{"compound": "BaTi2As2O", "space_group": "P4/mmm", "method": "DFT-r2SCAN", "enthalpy of formation [eV per atom]": -1.82}
{"compound": "CsRbSe5", "space_group": "P212121", "method": "r²SCAN+rVV10", "net magnetization [Bohr magnetons per atom]": 0.00}
{"compound": "Ge2SiSe6", "space_group": "C2/c", "method": "r²SCAN+rVV10", "enthalpy of formation [eV per atom]": -0.32}
{"compound": "Mg4ZnSe5 (010) surface", "space_group": "Cmc21", "method": "DFT-r2SCAN", "E_surf [J m⁻²]": 0.44}
{"compound": "LaRhTeO6", "space_group": "P-31c", "method": "r²SCAN+rVV10", "mean atomic volume [A^3/atom]": 13.6}
{"compound": "MgAg3In3", "space_group": "R-3", "system": "(2-1-13) surface", "method": "DFT-r2SCAN", "vacuum work function [eV]": 4.10}
{"compound": "CuSb (0001) surface", "space_group": "P63/mmc", "method": "r²SCAN+rVV10", "E_surf [J m⁻²]": 0.74}
{"compound": "Sc2GeSe", "space_group": "I41/amd", "system": "temperature: 300", "method": "r²SCAN+rVV10", "proportion of heat-carrying phonon scattering due to four-phonon interactions in an r2SCAN BTE calculation at 300 K [%]": 9.0, "κ-weighted median phonon MFP (r2SCAN, BTE, 300 K) [nm]": 36.3}
{"compound": "Ba2OTe", "space_group": "P4/nmm", "method": "HSEsol", "mean atomic volume [A^3/atom]": 35.7, "experiment": "volume = 31.49 Å³/atom (200 K, diffraction)"}
{"compound": "CdI2-type HfS2", "system": "temperature: 300", "method": "HSE06+D3", "lattice contribution to the thermal conductivity at 300 K, maximum over all directions (Boltzmann transport, HSE06) [W/m-K]": 19.87, "average lattice thermal conductivity without isotope scattering at 300 K from the Boltzmann transport equation using HSE06 [W/m-K]": 14.87, "proportion of heat-carrying phonon scattering due to 4-phonon interactions at 300 K (Peierls-Boltzmann equation, HSE06 hybrid functional) [%]": 5.5, "phonon MFP at 50% of cumulative κ_L at 300 K from the HSE06 Boltzmann transport equation [nm]": 79.5, "a-axis lattice thermal conductivity at 300 K (BTE, HSE06) [W/m-K]": 19.87, "lattice thermal conductivity along the b axis at 300 K from the Boltzmann transport equation with HSE06 [W/m-K]": 19.87}
{"compound": "β1-Ni3Si (110) surface", "system": "treated as non-magnetic", "method": "DFT-r2SCAN", "E_surf [J m⁻²]": 2.55}
{"compound": "Rb3Y(BO3)2", "space_group": "P-3m1", "method": "r²SCAN+rVV10", "enthalpy of formation [eV per atom]": -2.70}